r2SCAN meta-GGA predicts that monoclinic potassium ytterbium double tungstate (remark: in its own antiferromagnetic order) has a net spin moment of 0.00 Bohr magnetons per atom.
revTPSS predicts that B2 CuSc (space group Pm-3m) has a volume of 16.7 Å^3/atom. Measurements on it find a volume of 17.26 Å³/atom (diffraction).
B3LYP predicts that In6S7 (space group P21/m) has a volume of 25.2 Å^3/atom. In the lab, it shows a volume of 22.86 Å³/atom (diffraction).
BLYP gives GdRu2 (space group P63/mmc) a ΔH_f of -0.35 eV atom⁻¹. In the lab, it shows a formation enthalpy of -65.1 kJ/mol, or -0.2249 eV/atom (powder, direct synthesis calorimetry).
r²SCAN0 gives ErPO4 (space group I41/amd) (remark: 4f levels left out) a calculated band-gap energy of 9.39 eV.
BLYP gives dirubidium carbonate (space group P2_1/c) (remark: it relaxed far from the starting structure) a calculated smallest direct gap of 3.07 eV.
OFR2 predicts that rutile zinc(II) fluoride has a ΔH_f of -2.30 eV atom⁻¹. Experimentally, ZnF2 (P42/mnm) has a formation enthalpy of -764.4 kJ/mol (298 K, fluorine bomb calorimetry).
r²SCAN with independent particles and HSE06's gap, where absorption reaches 1 per μm gives NaGe3P3 (space group Pmc2_1) (with r2SCAN cell and atomic positions) (remark: by direct transitions alone, 0.41 eV above the indirect gap) a calculated optical bandgap (E_g^opt) of 2.21 eV. As measured, it has an optical gap of 2.06 eV (at an unstated temperature, by diffuse reflectance).
vdW-DF2 gives rock-salt LaS (space group Fm-3m) (remark: without LO-TO splitting) a highest optical phonon frequency at Γ of 232 cm-1.
DD-RSH-CAM with spin-orbit coupling predicts that defect chalcopyrite zinc selenogallate (space group I-4) (with r2SCAN cell and atomic positions) has a calculated smallest direct gap of 2.84 eV. Measurements on it find a band gap of 2.2 eV (defect chalcopyrite, 298 K, approximate).
RPBE predicts that β-NaFeO2-type lithium indium disulfide has an a of 7.082 Å, a lattice parameter b of 8.286 Å and a unit-cell parameter c of 6.674 Å. Experiment gives LiInS2 (Pna21) a = 6.874, b = 8.033, c = 6.462 Å (orthorhombic wurtzite-type (beta-NaFeO2 type), Pna21 setting, X-ray diffraction, on the paper's own axes).
GGA-PBE gives ferroelectric sodium nitrite a bulk modulus of 24 GPa. When it is measured, the bulk modulus is 21.9 GPa (single crystal, X-ray diffraction in a diamond anvil cell).
GGA-PBE gives YAG (Y3Al5O12) (space group Ia-3d) a polycrystalline shear modulus G of 102 GPa, a polycrystalline Young's modulus E of 255 GPa, a polycrystalline Poisson's ratio ν of 0.247, a second-order elastic constant C11 of 300 GPa, a second-order elastic constant C12 of 102 GPa and a second-order elastic constant C13 of 102 GPa. Measurements on Y3Al5O12 (Ia-3d) find a shear modulus of 113 GPa, a Young's modulus of 280 GPa (garnet, single crystal, average from measured elastic constants, Brillouin scattering), a Poisson's ratio of 0.25 (single crystal, 295 K, from measured single-crystal elastic constants), a C11 of 333.5 GPa (garnet) and a C12 of 106.4 GPa (single crystal).
HSE06 hybrid DFT predicts that gamma-copper monoiodide (remark: of the electrons alone, at long wavelengths) has an index of refraction of 2.22 and an optical anisotropy Δn of 0.000. Experimentally, CuI (F-43m) has a refractive index of 2.313 (at 671 nm).
AM05 predicts that filled skutterudite Fe4LaSb12 has a longitudinal velocity of sound of 4.68 km/s, a transverse acoustic velocity of 2.74 km/s and a Debye characteristic temperature of 322 K. When it is measured, the longitudinal speed of sound is 4.6 km/s (skutterudite, 298 K, 99% dense), the transverse speed of sound is 2.71 km/s (skutterudite, 298 K, 99% dense) and the Debye temperature is 331 K (filled skutterudite, 298 K, diffraction, framework atoms (Fe, Sb) only, Debye model applied to room-temperature Uiso, atomic displacement parameters).
PET-OMat (a learned potential that was trained on PBE), at its own relaxed structure and not DFT's predicts that Ag2Gd (space group I4/mmm) has a ΔH_f of -0.30 eV atom⁻¹.
r²SCAN with independent particles and HSE06's gap predicts that bixbyite In2O3 (space group Ia-3) (on the r2SCAN structure) has an electronic part of the relative permittivity (ε_el) of 3.96. When it is measured, the electronic permittivity is 4.08 (single crystal).
AM05 gives Heusler Pd2LiGe (space group Fm-3m) a volume of 13.4 Å^3/atom.
HSE06, corrected for spin-orbit coupling gives Rb3Sb2Br9 (space group P-3m1) a calculated smallest direct gap of 2.38 eV. Experiment gives it an optical gap of 2.48 eV (at an unstated temperature).
LAK gives AlB2-type magnesium diboride (space group P6/mmm) (remark: the same as without the splitting, since it is a metal in LAK) a NAC-corrected ω_max at Γ of 720 cm-1.
GGA-PBEsol gives In2Na2SiS6 (space group Cc) a volume of 24.8 Å^3/atom. Measurements on In2Na2SiS6 (Cc) find a volume of 24.43 Å³/atom (293 K, diffraction).
revPBE+D3 predicts that α-ditantalum carbide has an a of 3.087 Å and a unit-cell parameter c of 4.910 Å. In experiments on it, a = 3.091 Å (α, hexagonal).
B3LYP predicts that Pd2EuSi2 (space group I4/mmm) has a volume of 18.9 Å^3/atom.
SCAN predicts that α-aluminum(III) oxide (space group R-3c) has a volume of 8.4 Å^3/atom. Measurements on it find a volume of 8.49 Å³/atom (298 K, diffraction).